Calculated properties

Calculations on GeSiS3 [No. 2] with r2SCAN+rVV10 yield a cell volume per atom of 23.6 Å3/atom. With r2SCAN+rVV10, we obtain for Sr4Sc2O6Te [No. 139] a cell volume per atom of 17.3 Å3/atom. Calculations on Li3Pt5 [P-6m2] with r2SCAN+rVV10 yield a cell volume per atom of 14.0 Å3/atom. With r2SCAN+rVV10, we obtain for Cs2Ir3Sb3 [No. 193] a cell volume per atom of 34.3 Å3/atom. Calculations on La2NiPtO6 [No. 14] with HSE yield a cell volume per atom of 12.4 Å3/atom. Calculations on Cs2HgSnTe4 [No. 121] with r2SCAN+rVV10 yield a cell volume per atom of 38.8 Å3/atom. Calculations on Ag4Co3ReTe16 [No. 2] with r2SCAN+rVV10 yield a cell volume per atom of 24.5 Å3/atom. Calculations on SrAl2O4 [No. 227] with r²SCAN yield a cell volume per atom of 11.6 Å3/atom. Experiment gives SrAl2O4 (P21) a volume of 13.71 Å³/atom (diffraction).